Computed values

Calculations on AuCu2Zn (Pmm2) with r2SCAN yield a unit cell dimension a of 2.784 Å, a b-axis lattice constant of 3.473 Å, a c-axis lattice parameter of 5.604 Å, a ρ_calc of 11.93 g/cm^3, an average distance from each atom to its closest neighbor of 2.568 Å and a separation of the closest pair of atoms of 2.517 Å.

Calculations on P-site Ge in chalcopyrite magnesium silicon diphosphide (1 in 20) with r2SCAN yield a unit cell dimension a of 5.737 Å, a c-axis lattice parameter of 10.23 Å, a mean distance between the dopant and its 2 nearest neighbours of 2.362 Å and a per-atom volume change ΔV/V0 of 0.944 %.

Calculations on Hf-site Ti in Hf2Ge (I4/mcm) (1 in 16) with r2SCAN yield a unit cell dimension a of 6.572 Å, a c-axis lattice parameter of 5.258 Å, a mean distance between the dopant and its 15 nearest neighbours of 3.175 Å and a per-atom volume change ΔV/V0 of -0.861 %.

Calculations on a thin film exposing the (100) face of CaCo2Si2 (about 10 Å thick) with PBEsol yield a unit cell dimension a of 3.845 Å, a b-axis lattice constant of 9.812 Å, an average distance from each atom to its closest neighbor of 2.371 Å and a thickness between the outermost atoms of 7.904 Å.

With r2SCAN, we obtain for Co-site Sc in inverse Heusler Fe2CoGe (1 in 8) a unit cell dimension a of 5.755 Å, a mean distance between the dopant and its 8 nearest neighbours of 2.610 Å and a per-atom volume change ΔV/V0 of 3.505 %.

Calculations on Si-site Al in BaCaCu2Si2 (P-3m1) (1 in 8) with r2SCAN yield a unit cell dimension a of 4.120 Å, a c-axis lattice parameter of 9.291 Å, a mean distance between the dopant and its 3 nearest neighbours of 2.482 Å and a per-atom volume change ΔV/V0 of 1.044 %.

Calculations on Ga3AlPAs3 (Pmm2) with r2SCAN yield a unit cell dimension a of 3.972 Å, a b-axis lattice constant of 7.943 Å and a c-axis lattice parameter of 5.616 Å.

Calculations on BaZnGa (P-6m2) with r2SCAN yield a unit cell dimension a of 4.378 Å and a c-axis lattice parameter of 5.182 Å.

Calculations on rock salt scandium monoselenide with r2SCAN yield a unit cell dimension a of 5.461 Å. Experimentally, it has a = 5.437 Å (diffraction).

With r2SCAN, we obtain for Ga3N2P (C2) a unit cell dimension a of 10.72 Å, a b-axis lattice constant of 4.802 Å, a c-axis lattice parameter of 6.847 Å, a ρ_calc of 5.324 g/cm^3, an average distance from each atom to its closest neighbor of 2.029 Å and a lattice parameter β (conventional cell) of 108.4 deg.

Calculations on Cs2Zn3S4 (Ibam) with r2SCAN yield a unit cell dimension a of 5.830 Å, a b-axis lattice constant of 11.35 Å and a c-axis lattice parameter of 14.01 Å.

Calculations on Mn3Co (P63/mmc) with r2SCAN yield a unit cell dimension a of 4.918 Å and a c-axis lattice parameter of 3.907 Å.

With HSE06, we obtain for Ba2VPO7 (Cm) a unit cell dimension a of 7.738 Å, a b-axis lattice constant of 10.19 Å and a c-axis lattice parameter of 4.991 Å.

Calculations on Sn-site Pb in MgTl2SnTe4 (I-42m) (1 in 4) with r2SCAN yield a unit cell dimension a of 8.658 Å, a c-axis lattice parameter of 7.222 Å, a mean distance between the dopant and its 4 nearest neighbours of 2.878 Å and a per-atom volume change ΔV/V0 of 0.194 %.

Calculations on NaCdPS4 (I-4) with PBEsol yield a unit cell dimension a of 6.372 Å, a c-axis lattice parameter of 9.008 Å, a ρ_calc of 2.675 g/cm^3, an average distance from each atom to its closest neighbor of 2.215 Å and a separation of the closest pair of atoms of 2.052 Å.

Calculations on K2CuVSe4 (Fddd) with r2SCAN yield a unit cell dimension a of 5.609 Å, a b-axis lattice constant of 13.40 Å, a c-axis lattice parameter of 23.58 Å, a ρ_calc of 3.810 g/cm^3, an average distance from each atom to its closest neighbor of 2.583 Å and a separation of the closest pair of atoms of 2.295 Å. In the lab, it shows a = 5.631, b = 13.264, c = 23.468 Å (293 K, X-ray diffraction, on the paper's own axes).